Computed values

Q: What does r2SCAN+D3(BJ) give for monoclinic KO₃Cl?
A: The computed minimum direct band gap is 6.025 eV.
Experiment gives it a band gap of 8.0 eV (reflection and photoemission yield spectra).

Q: What does PBEsol give for Nb substituting for Ta in a sheet of TaS2 (8.33% Nb)?
A: The work function Φ is 5.22 eV.

Q: What does r2SCAN+rVV10 give for the point defect Va(Ti)[0] in ordered TiSi₀.₅Ge₀.₅O₄ in Immm (simulation box of 36 atoms) (remark: doubtful: the moment doesn't fit the electron count, so bands are partly filled on this k-mesh)?
A: The net magnetic moment of the simulation cell (spin only) is 3.637 μB and the maximum local spin moment is 0.621 μB.

Task: estimate the HSE06 result for a sheet of SnSSe in Cm (thickness of 2 layers).
Answer: computed minimum direct band gap 1.538 eV